Calculated properties

AgAuHgSeSiTe₃ (space group P1) / PET-OMAD-S (machine-learned potential) / E_f -0.06 eV per atom
Al₃CuNbTa (space group R3m), +2% uniaxial strain along [1-100] / HSE06 / strain energy 5.180 meV/atom / stress along the uniaxial loading direction (positive for tension) 5.629 GPa
BeSe₃Te₂Zn₄ (space group Imm2) / HSE06 / calculated E_g (direct) 2.237 eV
AlBa₂O₆Ta (space group Fm3̄m) / PBEsol / volume 12.5 Å^3/atom
InAl2GaAsSb3 (space group Pm) / r2SCAN / average electron effective mass 0.13 m_e
MgSc₈ZnZr₂ (space group I4/mmm) / vdW-DF-cx (remark: doubtful: it includes the strain energy of another functional's geometry) / E_f -0.03 eV per atom
Pb₄SSe₂Te (space group P4/mmm) / r2SCAN (remark: without LO-TO splitting) / highest optical phonon frequency at Γ 179 cm⁻¹
Ge₇Sn (space group I4̄2m) / PET-OMAD-S (machine-learned potential) (remark: without LO-TO splitting) / highest optical phonon frequency at Γ 274 cm⁻¹ [measured: Ge0.875Sn0.125 (alloy, diamond cubic, biaxially strained, Fd-3m): highest zone-centre phonon = 295 cm⁻¹ (film, 125 K, Raman spectroscopy)]
MoNbSi₄ (space group C2/m), at 1.5 GPa / HSE06 / electronic density of states near the Fermi level (within about 0.2 eV) 0.224 states/eV per atom
BNb₂ (space group R3̄m) / r2SCAN / density 7.633 g/cm3 / average nearest-neighbor distance ⟨d_NN⟩ 2.380 angstrom / cell length a 3.013 angstrom / unit-cell edge length c 32.64 angstrom / average Nb-site bond length (first coordination sphere) 2.828 angstrom
TaMo7 (space group I4/mmm) / optB88-vdW / calculated band gap 0.00 eV
beta-NTa₂ / PET-OMat-S (machine-learned potential) / volume 13.5 Å^3/atom
F₅SiTe₂ (space group C2/m) / LDA / electronic density of states near the Fermi level (within about 0.2 eV) 0.222 states/eV per atom
AlAs₃Ga₄N₂ (space group R3m), +1% biaxial strain in the (0001) plane, other dimensions held / optB86b-vdW / electronic density of states near the Fermi level (within about 0.2 eV) 0.110 states/eV per atom
AgBHg₂Se₄ (space group I4̄), -1.6% biaxial strain in the (001) plane / optPBE-vdW / volume 25.1 Å^3/atom
BeHgZn2S4 (space group R3m) / MACE-MPA-0 (machine-learned potential) / lowest optical phonon frequency at Γ (imaginary shown as negative) 32.23 cm⁻¹
Cl₂CuK (space group I4̄2d), -0.75% biaxial strain in the (001) plane / DD-RSH-CAM / calculated E_g (direct) 5.337 eV
Sn2HfGeN4 (space group Cm), +3% uniaxial strain along [010], other dimensions held / PBEsol / lowest optical phonon frequency at Γ (imaginary shown as negative) 74.24 cm⁻¹ / relative permittivity ε_r (electronic contribution, averaged over directions) 9.570 / n_avg (long-wavelength limit, mean over directions) 3.094
As₂Ca₂O₇ (space group C2/m), on the lattice of Ca2Ta2O7 / r2SCAN / average nearest-neighbor distance ⟨d_NN⟩ 1.831 angstrom / avg. NN distance at the As site (4 neighbors) 1.708 angstrom
Al₄HfSc (space group F4̄3m) / vdW-DF-cx / electronic density of states near the Fermi level (within about 0.2 eV) 0.347 states/eV per atom / arithmetic mean of the Voigt and Reuss shear moduli 89.36 GPa / polycrystalline Young's modulus (Hill) 209.9 GPa / second-order elastic constant C11 238.4 GPa / second-order elastic constant C12 42.15 GPa / second-order elastic constant C44 83.96 GPa
AgHf₄Zn (space group P4/mmm) / rMS-RPBEl (remark: doubtful: it includes the strain energy of another functional's geometry) / E_f -0.17 eV per atom
KLi₂Sb (space group Amm2) / LDA / E_f -0.56 eV per atom
HfPtO4 (space group I41md) / SevenNet-l3i5+D3(BJ) (machine-learned potential) (remark: without LO-TO splitting) / highest optical phonon frequency at Γ 768 cm⁻¹
scheelite LuO₄V, +2.4% biaxial strain in the (110) plane, other dimensions held / TPSSh / calculated E_g (direct) 3.498 eV [measured: unstrained LuO4V (I41/amd): band gap = 3.8 eV (single crystal)]